Computed values

| Formula | Space group | System | Functional | Remark | Result | experiment |
|---|---|---|---|---|---|---|
| orthorhombic lithium tetraselenophosphate (Li3PSe4) | Pmn21 | - | PBEsol | - | bulk elastic modulus 27 GPa | - |
| tetragonal PtCd3 | P4/mmm | - | PBEsol | - | calculated band gap Eg 0.0 eV | - |
| α-magnesium sesquicarbide | - | -2.4% biaxial strain in the (001) plane | vdW-DF | - | mean atomic volume 13 Å3/atom | - |
| trigonal Zr3Se4Te2 | P3m1 | - | r²SCAN+rVV10 | - | density of states within about 0.2 eV of the Fermi energy 0.156 states/eV per atom | - |
| rhombohedral Y2AsTe | R-3m | on the lattice of Y2PTe | PBEsol | - | density of states within about 0.2 eV of the Fermi energy 0.349 states/eV per atom; ⟨vF⟩ 6.619 10⁵ m/s; direction-averaged Drude plasma frequency 4.284 eV; free-carrier plasma energy in the ab plane 4.724 eV; free-carrier plasma energy in the c direction 3.231 eV; orientation-averaged ρλ product 18.98 10⁻¹⁶ Ω m² | - |
| trigonal Na2BaO2 | P-3m1 | - | PBEsol | without LO-TO splitting | highest-frequency Γ mode without LO–TO splitting 378 cm-1 | - |
| ZnAl2Se4 | P-42m | - | HSE06 | - | calculated band gap Eg 3.1 eV | ZnAl2Se4 (I-4): band gap = 3.52 eV (13 K, optical energy gap) |
| NbPt3 | P4/mmm | - | BEEF-vdW | - | lowest Γ-point phonon frequency excluding acoustic modes (imaginary reported as negative) 73.71 cm-1 | - |
| tetragonal Hf2ZrCuN | P4/mmm | - | r²SCAN-L | - | calculated band gap Eg 0.0 eV | - |
| WMo3 | Immm | on the lattice of TiMo3 | LDA | - | density of states within about 0.2 eV of the Fermi energy 0.571 states/eV per atom; ⟨vF⟩ 7.246 10⁵ m/s | - |
| rhombohedral Zr2PdN | R-3m | - | TM | - | density of states within about 0.2 eV of the Fermi energy 0.691 states/eV per atom; ⟨vF⟩ 3.160 10⁵ m/s | - |
| monoclinic ZrTiSe4Br4 | C2 | - | r²SCAN+D3(BJ) | doubtful | CBM effective mass 1.49 mₑ | - |
| Ni4InAl3 | P4/mmm | - | PET-OMat-S (machine-learned potential) | - | mean atomic volume 13 Å3/atom | - |
| tetragonal Ir2MnGa | P4/mmm | - | PBEsol | - | mean atomic volume 14 Å3/atom | - |
| triclinic Cu2InScSe3S | P1 | on the lattice of Cu2InAlSe3S | HSE06 | - | calculated band gap Eg 2.1 eV | - |
| cubic Ca2Sc6O | Fm-3m | - | HSE06 | without LO-TO splitting | highest-frequency Γ mode without LO–TO splitting 271 cm-1 | - |